Formula; Space group; System; Method; Remark; top zone-centre optical mode [1/cm]; observed
GaAl2B2N5; Imm2; -; DFT (PBEsol); without LO-TO splitting; 983; -
BaGeF4; Amm2; -; PET-MAD-S 1.6 (machine-learned potential); without LO-TO splitting; 406; -
TlAsSe2; R3m; -; DFT-LDA; without LO-TO splitting; 211; -
MoCuAl4; I4/mmm; -; DFT (PBEsol); without LO-TO splitting; 414; -
NbAs2 (niobium arsenide); C2/m; -1.5% isotropic strain within the (100) plane; N12; without LO-TO splitting; 315; unstrained NbAs2 (monoclinic, C2/m): highest zone-centre phonon = 300 cm⁻¹ (single crystal, 10 K, polarized Raman scattering)
Hf3Al2B4 (hafnium aluminum boride); R32; uniaxial [1-100] strain of +1.6%; r2SCAN meta-GGA; without LO-TO splitting; 731; -
SrSnTeO6; P312; -; vdW-DF2; without LO-TO splitting; 600; -
LiAgAl2S4; I-4; -; PET-MAD-S 1.6 (machine-learned potential); without LO-TO splitting; 433; -
Fr2TlInBr6 (francium thallium indium bromide); Fm-3m; -; r2SCAN meta-GGA; without LO-TO splitting; 171; -
HfNbC2 (hafnium niobium carbide); R3m; constrained to the TiNbC2 lattice; DFT (PBEsol); without LO-TO splitting; 780; -
CrB-type ZrSi; -; +3% isotropic strain within the (010) plane; DFT (PBEsol); without LO-TO splitting; 359; -
ZrTiFe2; P4/mmm; -; HSE06 hybrid DFT; without LO-TO splitting; 361; -
In3Ga3Al2As8; R3m; -; PET-OMAD-S (machine-learned potential); without LO-TO splitting; 357; -
intermetallic In4Bi; P-3m1; uniaxial [1-100] strain of -1.6%; DFT (PBEsol); without LO-TO splitting; 117; -
B4PAsSb2; Pmm2; under 4 GPa; r2SCAN meta-GGA; without LO-TO splitting; 728; -
LaPbSbO6; P312; -; MACE-MPA-0+D3(BJ) (machine-learned potential); without LO-TO splitting; 623; -
Ca3AlO4F; I4/mcm; -; SevenNet-0+D3(BJ) (machine-learned potential); without LO-TO splitting; 778; -
AgInI4 (silver indium iodide); I-4; under 3 GPa; HSE06 hybrid DFT; without LO-TO splitting; 190; -
α-nitrogen (N); -; under 3 GPa; vdW-DF3-opt1; without LO-TO splitting; 2384; N2 (Pa-3) at ambient pressure: highest zone-centre phonon = 2328 cm⁻¹ (Raman)
ordered Cd0.6Hg0.4Te; I-4m2; -; Stillinger-Weber (force field); without LO-TO splitting; 201; -
BaCdW2O8; I-4m2; -; DFT (PBEsol); without LO-TO splitting; 980; -
K2GaF5 (potassium gallium fluoride); P4/mmm; -; PET-MAD-S 1.6 (machine-learned potential); without LO-TO splitting; 548; -
Cu4SnSiS6; Cm; -; r2SCAN meta-GGA; without LO-TO splitting; 523; -
intermetallic TaPt2; Immm; under 12 GPa; MACE-MPA-0 (machine-learned potential); without LO-TO splitting; 176; -